Simulation summary

HSE06+D3(BJ) gives tetragonal LuBiO2I2 (No. 99) (remark: without LO-TO splitting) a highest Γ-point phonon frequency of 498 cm^-1. CHGNet 0.3.0 (machine-learned potential) predicts that FeB-type TiSi (+2.25% shear strain between [100] and [010]) (remark: without LO-TO splitting) has a highest Γ-point phonon frequency of 359 cm^-1. r2SCAN predicts that rhombohedral LaGaSe2 (No. 166) (remark: without LO-TO splitting) has a highest Γ-point phonon frequency of 158 cm^-1. PBEsol gives tetragonal Cs2Sr2PBi (No. 99) (-1.5% biaxial strain in the (100) plane) (remark: without LO-TO splitting) a highest Γ-point phonon frequency of 190 cm^-1. HSE06 predicts that hexagonal CaCuAs (No. 194) (remark: without LO-TO splitting) has a highest Γ-point phonon frequency of 249 cm^-1. PBEsol predicts that trigonal SrRu2O6 (No. 162) (remark: without LO-TO splitting) has a highest Γ-point phonon frequency of 652 cm^-1. Experiment gives it a highest zone-centre phonon of 632.5 cm⁻¹ (layered hexagonal, Ru honeycomb, powder, 300 K, polarized Raman). r2SCAN predicts that monoclinic CaMg5Se6 (No. 12) (-0.5% biaxial strain in the (100) plane) (remark: without LO-TO splitting) has a highest Γ-point phonon frequency of 320 cm^-1. SevenNet-0 (machine-learned potential) gives orthorhombic MoIn2SbO8 (No. 65) (remark: not the ground state; without LO-TO splitting) a highest Γ-point phonon frequency of 748 cm^-1. r2SCAN gives tetragonal CaIrCoSi2 (No. 119) (remark: without LO-TO splitting) a highest Γ-point phonon frequency of 422 cm^-1. SevenNet-l3i5+D3(BJ) (machine-learned potential) predicts that cubic ScPdAs (No. 216) (remark: without LO-TO splitting) has a highest Γ-point phonon frequency of 235 cm^-1. PBEsol predicts that trigonal V2PdAgS4 (No. 164) (remark: without LO-TO splitting) has a highest Γ-point phonon frequency of 533 cm^-1. r2SCAN gives IrBiTe (Pca21) (remark: without LO-TO splitting) a highest Γ-point phonon frequency of 188 cm^-1. HSE06 gives rhombohedral CoZnSn2O6 (No. 146) (remark: without LO-TO splitting) a highest Γ-point phonon frequency of 644 cm^-1. PBEsol gives tetragonal Mg2ZnHgS4 (No. 111) (remark: without LO-TO splitting) a highest Γ-point phonon frequency of 350 cm^-1. PBEsol gives MgZnO2 (P-6m2) (at 3 GPa) (remark: without LO-TO splitting) a highest Γ-point phonon frequency of 525 cm^-1. LDA predicts that cubic IrNi (No. 221) (on the lattice of IrAl) (remark: without LO-TO splitting) has a highest Γ-point phonon frequency of 190 cm^-1.